First-principles data

Crystal & Symmetry & Case & Method & Remark & Result & experiment \\
\hline
ZrSSe & - & sheet & r2SCAN & - & unit-cell parameter a 3.750 Å; distance between the outermost atomic planes 2.994 Å & - \\
CGaNb2 MAX phase & - & - & PBE & - & density of states within about 0.4 eV of the Fermi energy 0.394 states/eV per atom & - \\
Co5Pd2 & R-3m & Ni substituting for Co (site 1 of 3), 20% Ni & PBE & - & density of states within about 0.4 eV of the Fermi energy 1.160 states/eV per atom; spin polarisation of the electronic states near the Fermi level -68.76 %; total spin moment per cell 8.404 μ_B; maximum local spin moment 1.883 μ_B & - \\
monoclinic Al3As3In2Sb2 & Cm & - & PBE+D3(BJ) & doubtful: it includes the strain energy of another functional's geometry & E_f -0.19 eV per atom & - \\
tetragonal OSeTh & P4/nmm & (100) surface plane, 6.0 Å film & r2SCAN+rVV10 & doubtful: it includes the strain energy of another functional's geometry & surface energy per unit area 1.40 J/m^2 & - \\
orthorhombic N3Ti2Zr & Immm & (001) surface plane, 18.6 Å film & PBE & - & surface energy per unit area 2.72 J/m^2 & - \\
orthorhombic PtSi & - & (010) surface plane, 7.3 Å film & PBE & - & density of states within about 0.2 eV of the Fermi energy 0.399 states/eV per atom & - \\
BiSb3Se4Te2 & - & atomically thin sheet & PBE & - & ionization potential (IP) 5.51 eV & - \\
rhombohedral AlCu & R-3m & (10-10) surface plane, 5.6 Å film & PBE & - & density of states within about 0.2 eV of the Fermi energy 0.380 states/eV per atom & - \\
SnSi3Ge4 & P-4m2 & neutral Ge-on-Sn antisite, 32-atom cell, from the pure elements & PBE & - & formation energy -0.24 eV & - \\
hexagonal CoIr & P6_3/mmc & - & PBE & not the ground state; doubtful & total magnetic moment per atom 0.86 Bohr magnetons per atom & - \\
trigonal ordered Cd0.5Zn0.5Se & P3m1 & (11-20) surface plane, 12.4 Å film & PBE & - & electron affinity 4.20 eV & - \\
β-AlLi & Fd-3m & (110) surface plane, 11.2 Å film & r2SCAN+D3(BJ) & doubtful: it includes the strain energy of another functional's geometry & surface energy per unit area 0.98 J/m^2 & - \\
tetragonal As2BaCu2 & I4/mmm & (101) surface plane, 11.8 Å film & r2SCAN & - & WF 4.49 eV & - \\
Y3Sc2InN6 & Cm & - & PET-OMAD-S+D3(BJ) (machine-learned potential) & - & Voigt–Reuss–Hill shear modulus 116.3 GPa; isotropic Young's modulus in the Voigt–Reuss–Hill (VRH) scheme 286.5 GPa; maximum zone-centre vibrational frequency of the computational cell 646.9 1/cm; ΔH_mix relative to Sc5InN6 (C2/m) and Y5InN6 (C2/m) 44.28 meV atom⁻¹ & - \\
CuSi2N3 & Cmc21 & (110) surface, 4.7 Å film & HSE06 & - & electron affinity 2.19 eV & - \\
monoclinic MoS2Se2W & Pm & atomically thin sheet, 1 layer & rev-vdW-DF2 & - & E_f -0.74 eV per atom & - \\
monoclinic Nb2Ru5Ti3 & P2/m & - & PBEsol & - & E_f -0.53 eV per atom & - \\
rock-salt InN & Fm-3m & (001) surface, 13.9 Å film & PET-OMat-S (machine-learned potential) & - & surface energy per unit area 0.67 J/m^2 & - \\
monoclinic MoReS7SeW2 & Pm & - & PBE+D3(BJ) & - & density 7.512 g cm⁻³; average nearest-neighbor distance 2.407 Å; unit-cell parameter a 5.494 Å; unit cell dimension b 3.154 Å; lattice constant c 12.30 Å; lattice angle β of the conventional cell 98.57 degrees & - \\
monoclinic ordered W0.25Mo0.75 & P2/m & - & MACE-MPA-0 (machine-learned potential) & - & V/N 15.8 Å³/atom & - \\
hexagonal BiNa3 & P6_3/mmc & - & r2SCAN0 & doubtful & calculated largest eigenvalue gap in the neighborhood of the Fermi level 0.487 eV; calculated HOMO-LUMO gap 0.487 eV & BiNa3 (6-layer polytype, P63/mmc): band gap = 0.07 eV (film, 4 layers, 4.5 K, scanning tunnelling spectroscopy) \\
trigonal AlInNSb & P3m1 & neutral antisite antimony on the aluminum sublattice (SbAl), 36-atom cell & LDA & - & density of states within about 0.4 eV of the Fermi energy 0.272 states/eV per atom & - \\
tetragonal Ag2LaLi & P4/mmm & - & PBE & doubtful: it includes the strain energy of another functional's geometry & ΔH_mix relative to LiAg (Pm-3m) and LaAg (Pm-3m) 111.5 meV atom⁻¹ & - \\